Calculated properties

Task: estimate the PBE result for Heusler Rh$_{2}$MnSn in Fm-3m.
Answer: volume 15 A^3/atom
In experiments on it, the volume is 15.27 Å³/atom (diffraction).